## Sc4PAsBi2 [P2/m], at 1 GPa
HSE results
calculated Eg: 0.00 eV

## BaMnWO6 [P312], -1% uniaxial strain along [11-20]
WC results
calculated Eg: 1.57 eV

## Ga₂La [I4₁/amd, no. 141]
TPSS results
calculated Eg: 0.00 eV
experiment: Ga2La (P6/mmm): band gap = 0 eV (a metal, no gap)

## Ru₂TiHf [Fm3̄m, no. 225]
HSE results
calculated Eg: 0.00 eV

## huanzalaite (magnesium wolframate), -0.8% biaxial strain in the (001) plane
GGA-PBEsol results
calculated Eg: 3.37 eV
experiment: unstrained MgWO4 (wolframite, monoclinic, P2/c): band gap = 4.06 eV

## NiAs-type scandium monotelluride [P6₃/mmc, no. 194], +1% biaxial strain in the (11-20) plane
GGA-PBEsol results
calculated Eg: 0.00 eV

## B-type yttrium(III) oxide
DD-PBE0 results
calculated Eg: 6.34 eV
experiment: Y2O3 (Ia-3): band gap = 5.6 eV (approximate)

## FeAsS [P21/c]
HSE results
calculated Eg: 1.43 eV
experiment: band gap = 0.78 eV

## InHgI [F4̄3m, no. 216]
HSE results
calculated Eg: 1.99 eV

## niggliite (SnPt), +1.6% biaxial strain in the (11-20) plane, other dimensions held
HSE results
calculated Eg: 0.00 eV
experiment: unstrained SnPt (B8_1, P63/mmc): band gap = 0 eV (a metal, no gap)

## Al₅As₄Sb [R3m, no. 160]
GGA-PBEsol results
calculated Eg: 0.52 eV

## SnAg₂BaS₂Se₂ [C2, no. 5], +2% biaxial strain in the (001) plane
DD-PBE0 results
calculated Eg: 1.37 eV